[vdW-DF2] bismuth oxyselenide [I4/mmm], +0.75% shear strain between [001] and [100] (remark: doubtful: the gap is so narrow that the bands may be inverted): hole mass (harmonic mean over directions) = 0.559 m_e; vs observed: unstrained Bi2O2Se (I4/mmm): hole mass 0.3 m_e (single crystal, transverse, ARPES)
[PET-OMat-S (machine-learned potential)] PbCd4S5 [I4/mmm]: volume = 22.2 Å³/atom
[r2SCAN+D3(BJ)] HfSnSe4 [P-1], P-1 order with 50% unlike pairs: energy relative to the C2/m order = -16.93 meV/atom
[PBEsol+DMFT] Cd4Cu2S5O [C2/m]: computed band gap = 0.00 eV
[PET-OMat-S (machine-learned potential)] InGa4As3Sb2 [R3m]: bulk modulus = 50 GPa
[BEEF-vdW] Ti2Co3Zn [R-3m]: bulk modulus = 173 GPa
[GFN1-xTB (tight binding)] Rh [Fm-3m], +2% uniaxial strain along [110]: energy relative to the unstrained cell = 4.052 meV/atom, uniaxial stress, positive in tension = 3.606 GPa
[SevenNet-0 (machine-learned potential)] Hf4FeAl2O [P-3m1]: lowest optical phonon at the zone centre (negative if imaginary) = 39.44 cm⁻¹
[PBEsol+SOC] NaPdSb [P63/mmc] (remark: doubtful: it includes the strain energy of another functional's geometry): formation energy = -0.37 eV/atom
[PBEsol] HfRh5 [Cmmm]: elastic Debye temperature = 432.3 K
[r2SCAN] Ga2B2N3As [R3m]: lattice constant a = 3.121 Å, lattice constant c = 30.51 Å, density = 5.383 g/cm³, mean distance to the nearest neighbour = 1.731 Å
[PBEsol] Zr3As4 [I-43d], -2.4% uniaxial strain along [001], other dimensions held: density of states within about 0.4 eV of the Fermi level = 0.267 states/eV per atom, energy relative to the unstrained cell = 8.337 meV/atom, uniaxial stress, positive in tension = -6.031 GPa
[MACE-MPA-0 (machine-learned potential)] ZrNb2Mn3 [I4/mmm]: elastic constant C44 = 55.74 GPa, Poisson's ratio (Hill average) = 0.330, longitudinal speed of sound in a polycrystal = 5.931 km/s, transverse speed of sound in a polycrystal = 2.989 km/s, elastic Debye temperature = 404.2 K
[WC] spinel titanium disulfide, -1.6% uniaxial strain along [001]: energy relative to the unstrained cell = 0.849 meV/atom, uniaxial stress, positive in tension = -0.939 GPa
[r2SCAN-L] HfRhIn5 [P4/mmm]: computed band gap = 0.00 eV
[r2SCAN] VFeIrNi [Pmmm], -1% biaxial strain in the (001) plane (remark: doubtful): net magnetic moment = 0.42 μB/atom
[r2SCAN] CeCoNiAs2 [P4/nmm], -3.6% uniaxial strain along [110]: density of states within about 0.2 eV of the Fermi level = 0.667 states/eV per atom, energy relative to the unstrained cell = 9.651 meV/atom, uniaxial stress, positive in tension = -5.322 GPa
[GFN1-xTB (tight binding)] WNb3S7Te [Pm], at 3 GPa: computed band gap = 0.00 eV
[SevenNet-l3i5 (machine-learned potential)] ordered PbS0.5Te0.5 [R-3m]: shear modulus (Hill average) = 21.47 GPa, Young's modulus (Hill average) = 55.12 GPa, energy relative to the P4/mmm structure = -68.15 meV/atom, Poisson's ratio (Hill average) = 0.283, longitudinal speed of sound in a polycrystal = 3.041 km/s, transverse speed of sound in a polycrystal = 1.672 km/s
[LDA] Ti3Ga3Al2 [Pmmm]: volume = 14.9 Å³/atom
[optPBE-vdW] Hf3Te2Se [R32]: shear modulus (Hill average) = 59.36 GPa, Young's modulus (Hill average) = 149.9 GPa, elastic constant C11 = 149.4 GPa, elastic constant C12 = 65.31 GPa, elastic constant C13 = 86.46 GPa, elastic constant C33 = 187.8 GPa
[LDA] Fe4Cd3Ge [P4/mmm], on the lattice of Fe4Al3Ge: net magnetic moment = 0.55 μB/atom
[HSE06] HfTaNb2Ni4Si8 [I4mm], spins ferromagnetic (remark: doubtful: it includes the strain energy of another functional's geometry): formation energy = -0.63 eV/atom
[LDA] WRe2S4Se2 [P-6m2] (remark: doubtful): net magnetic moment = 0.00 μB/atom
[r2SCAN] Au5Li4 [I4/mmm]: volume = 16.3 Å³/atom
[r2SCAN] Cs3SO4H [P-43m], on the lattice of Cs3SO4F: mean electron effective mass = 0.53 m_e
[MACE-MPA-0 (machine-learned potential)] V3Re4Si [Pmmm]: bulk modulus = 319 GPa
[r2SCAN] MgHg3Se4 [C2/m]: formation energy = -0.43 eV/atom
[rMS-RPBEl] Ti4MoSi3 [Cmmm], at 8 GPa: density of states within about 0.2 eV of the Fermi level = 0.806 states/eV per atom
[EV93] InAl4As4Sb [I-4m2], at 8 GPa: onset of strong absorption (10 per μm) = 2.884 eV, reflectance at 589 nm = 30.38 %, refractive index at 589 nm = 3.456, extinction coefficient at 589 nm = 0.045, refractive index at 193 nm = 1.275
[WC] aluminum nitride [Fm-3m]: hole mass (harmonic mean over directions) = 0.585 m_e
[PBEsol] MgAg2GeSe4 [C2]: onset of strong absorption (10 per μm) = 1.498 eV, reflectance at 589 nm = 23.86 %, refractive index at 589 nm = 2.463, extinction coefficient at 589 nm = 0.974, refractive index at 193 nm = 1.864, extinction coefficient at 193 nm = 2.046